With revPBE+D3, we obtain for orthorhombic GdS₃Sc in No. 62 (remark: in its own antiferromagnetic order) a total magnetic moment per atom of 0.00 Bohr magnetons per atom.
As measured, As2Te3 (C2/m) has a formation enthalpy of -37.7 kJ/mol (monoclinic, 298.15 K). With optB88-vdW, we obtain for α-As₂Te₃ in No. 12 a heat of formation of -0.01 eV atom⁻¹.
Calculations on LaNi12B6 in Cmc21 with r2SCAN+D3 yield a Ni spin moment of 0.00 μB.
Calculations on pyrite-type RhSe₂ in No. 205 with r2SCAN0 yield a total magnetic moment per atom of 0.33 Bohr magnetons per atom.
With vdW-DF3-opt2, we obtain for NiPS3 in C2/m a heat of formation of -0.29 eV atom⁻¹.
In the lab, SiC (F-43m) shows a zone-centre TO phonon of 793 cm⁻¹ (3C (zincblende), inelastic X-ray scattering). Calculations on 3C-SiC in F-43m with OFR2 yield a TO(Γ) frequency of 785 cm-1.
When TlAsS2 (P21/c) is measured, the band gap is 1.8 eV (lorandite). Calculations on TlAsS2 in P21/c (on the r2SCAN+rVV10 structure) with r2SCANh yield a calculated E_gap of 2.26 eV.
With r2SCAN+rVV10, we obtain for monoclinic Ba₂CuO₆Te in No. 12 (remark: with HSE06's ε∞) a highest Γ-point phonon frequency including LO-TO splitting of 733 cm-1.
With optB86b-vdW, we obtain for cubic AgBiCl₆Cs₂ a heat of formation of -1.55 eV atom⁻¹.
Experimentally, AlSb (F-43m) has a static permittivity of 11 (zincblende). With r2SCAN+D4, we obtain for zinc-blende AlSb an ε_s of 11.4.
Measurements on BiFeO3 (R3c) find a C11 of 215 GPa (by acoustic pump-probe spectroscopy, on a single crystal). Calculations on rhombohedral BiFeO3 in R3c with PBE0 yield a rigidity modulus μ of the isotropic aggregate of 35.2 GPa, an E (polycrystalline average) of 94.1 GPa, a ν_iso of 0.338, a single-crystal elastic constant C11 of 218 GPa, a single-crystal elastic constant C12 of 106 GPa and a single-crystal elastic constant C13 of 31.5 GPa.
When Rb2S (Fm-3m) is measured, a = 7.665 Å (fluorite or antifluorite type). With DFT (PBEsol), we obtain for antifluorite Rb2S in Fm-3m a cell parameter a of 7.676 angstrom.